DFT results

ordered MgS<sub>0.2</sub>Te<sub>0.8</sub> (R3m) | PBEsol | theoretical smallest direct gap 1.740 eV
gallium(III) antimonide, P = 2 GPa | r²SCAN | theoretical smallest direct gap 0.678 eV [expt.: GaSb (sphalerite, F-43m) at ambient pressure: band gap 0.7 eV]
ordered Hf<sub>0.25</sub>Ti<sub>0.75</sub>O<sub>2</sub> (C222) | PBE | theoretical smallest direct gap 2.258 eV
GeSi2N4 (P21/m), -2% biaxial strain in the (001) plane | HSE06@PBE | theoretical smallest direct gap 5.224 eV
GaIn<sub>2</sub>N<sub>3</sub> (P3m1), -3% biaxial strain parallel to (0001) | r²SCAN | theoretical smallest direct gap 0.257 eV
cubic perovskite CsCaF3 (Pm-3m), +3% biaxial strain in the (001) plane, other dimensions held | HSE06@PBE | theoretical smallest direct gap 8.676 eV
ordered Hf<sub>0.75</sub>Zr<sub>0.25</sub>O<sub>2</sub> (P-42m), -2.25% biaxial strain parallel to (001), zero out-of-plane strain | HSE06@PBE | theoretical smallest direct gap 6.564 eV
KSbS2 (R-3m) | HSE06@PBE | theoretical smallest direct gap 2.022 eV [expt.: KSbS2 (C2/c): band gap 1.67 eV (polycrystal, 300 K, database entry flagged as not calculated)]
CsPb2Cl5 (I4/mcm), at 3 GPa | PBE+D3(BJ) | theoretical smallest direct gap 3.839 eV
magnesium metastannate (Pm-3m) | GW (G0W0 from PBE) | theoretical smallest direct gap 3.423 eV
ordered In<sub>0.25</sub>Ga<sub>0.375</sub>Al<sub>0.375</sub>N (Pm), -1% biaxial strain parallel to (001) | HSE06@PBE | theoretical smallest direct gap 2.233 eV
chalcopyrite CuInSe2 (I-42d) | HSE06 | theoretical smallest direct gap 0.619 eV [expt.: band gap 1.02 eV (chalcopyrite)]